Computed values

At the r²SCAN level, ZrWTi2C4 [R-3m] ((0001)-plane biaxial strain: +3%) shows an average volume per atom of 11.3 Å^3/atom.
As measured, unstrained SrRuO3 (Pnma) has a volume of 12.08 Å³/atom (diffraction). At the GGA-PBEsol level, tetragonal SRO [I4/mcm] ((001)-plane biaxial strain: -1.6%) shows an average volume per atom of 11.7 Å^3/atom.
At the GGA-PBEsol level, ordered ZrGe0.5Si0.5O4 [I-4] (-3.6% axial strain in the [001] direction) shows an average volume per atom of 9.9 Å^3/atom.
At the GGA-PBE level, Ca2V2O5 [Pbam] (+2.4% uniaxial strain along [100]) (remark: not the ground state) shows an average volume per atom of 12.0 Å^3/atom.
At the r²SCAN level, GaYN2 [P-4m2] shows an average volume per atom of 14.6 Å^3/atom.
According to GGA-PBEsol, VCr5Co4 [P4/mmm] has an average volume per atom of 11.2 Å^3/atom.
As measured, GeSe (Pnma) has a volume of 22.57 Å³/atom (diffraction). At the r2SCAN+rVV10 level, rock-salt GeSe [Fm-3m] shows an average volume per atom of 21.9 Å^3/atom.
Experimentally, CsI (Pm-3m) has a volume of 47.62 Å³/atom (diffraction). According to LDA, CsI [Fm-3m] has an average volume per atom of 52.1 Å^3/atom.
According to MACE-MPA-0 (machine-learned potential), Li3InF6 [Fm-3m] has an average volume per atom of 13.6 Å^3/atom.
According to GGA-PBE, ordered PbGe2.5Si2.5 [Pm] has an average volume per atom of 25.2 Å^3/atom.
At the GGA-PBEsol level, ordered Ba0.5Sr0.5TaO3 [Amm2] (+1.6% axial strain in the [100] direction) shows an average volume per atom of 13.3 Å^3/atom.
Experiment gives BP (F-43m) a volume of 11.77 Å³/atom (diffraction). At the PET-MAD-S 1.6 (machine-learned potential) level, wurtzite boron phosphide [P6_3mc] shows an average volume per atom of 11.7 Å^3/atom.
In experiments on CaTiO3 (Pnma), the volume is 11.18 Å³/atom (298 K, diffraction). At the GGA-PBE level, calcium titanate [Amm2] shows an average volume per atom of 12.0 Å^3/atom.
Measurements on unstrained NdGa (Cmcm) find a volume of 26.04 Å³/atom (diffraction). According to PET-OMat-S (machine-learned potential), NdGa [Cmcm] ((010)-plane biaxial strain: +1%) has an average volume per atom of 26.8 Å^3/atom.
According to LDA, InGaSe2Te [R3m] has an average volume per atom of 24.0 Å^3/atom.
Experimentally, unstrained CuAlO2 (R-3m) has a volume of 10.04 Å³/atom (diffraction). According to GGA-PBEsol, beta-copper aluminum oxide ((010)-plane biaxial strain: +2%) has an average volume per atom of 11.1 Å^3/atom.
At the MACE-MPA-0 (machine-learned potential) level, MgTiCo6C2 [P4/mmm] (-1% axial strain in the [100] direction) shows an average volume per atom of 10.5 Å^3/atom.
According to r²SCAN, HfRhGe [P-62m] ((0001)-plane biaxial strain: +1%) has an average volume per atom of 16.4 Å^3/atom.
At the r²SCAN level, PdNi3Si4 [Pm] (+2.4% axial strain in the [001] direction) shows an average volume per atom of 12.8 Å^3/atom.
According to GGA-PBE, TaAg [Cmmm] has an average volume per atom of 17.8 Å^3/atom.
According to SevenNet-0 (machine-learned potential), CoRuAl [F-43m] has an average volume per atom of 16.1 Å^3/atom.
Experiment gives NbC (Fm-3m) a volume of 11.16 Å³/atom (diffraction). At the rev-vdW-DF2 level, niobium carbide [P6_3/mmc] shows an average volume per atom of 13.3 Å^3/atom.
Experiment gives NaGa4 (I4/mmm) a volume of 20.17 Å³/atom (diffraction). According to PET-OMat-S (machine-learned potential), NaGa4 [I4/mmm] has an average volume per atom of 20.8 Å^3/atom.
According to EAM (force field), Fe5Pt2Ni4Ag [Pmm2] has an average volume per atom of 12.2 Å^3/atom.
According to GGA-PBEsol, CuPt-ordered InAs0.5Sb0.5 ((10-10)-plane biaxial strain: -0.75%) has an average volume per atom of 31.1 Å^3/atom.
At the MACE-MPA-0 (machine-learned potential) level, MgZnSn2O6 [R3] (+1.2% biaxial strain in the (0001) plane) shows an average volume per atom of 12.0 Å^3/atom.
Measurements on ZnS (R3m) find a volume of 19.85 Å³/atom (15-layer polytype, diffraction). At the GGA-PBEsol level, 15R-zinc sulfide [R3m] shows an average volume per atom of 19.2 Å^3/atom.
Measurements on CdS (P63mc) find a volume of 25.12 Å³/atom (diffraction). According to GGA-PBE, wurtzite CdS [P63mc] has an average volume per atom of 26.3 Å^3/atom.
According to PET-OMAD-S (machine-learned potential), ordered Sn0.25Ge0.375Si0.375 [P3m1] (under an applied pressure of 8 GPa) has an average volume per atom of 22.0 Å^3/atom.
According to GGA-PBE, LiCuMn2O4 [P-1] has an average volume per atom of 12.0 Å^3/atom.
At the PET-MAD-S 1.6 (machine-learned potential) level, Hg2InAs [P6_3/mmc] (under an applied pressure of 2 GPa) (remark: doubtful: it relaxed to a cell whose proportions differ from the given one's by over 8%) shows an average volume per atom of 25.5 Å^3/atom.
According to GGA-PBE, ordered Nb0.25Ta0.75Si [Pmm2] has an average volume per atom of 16.1 Å^3/atom.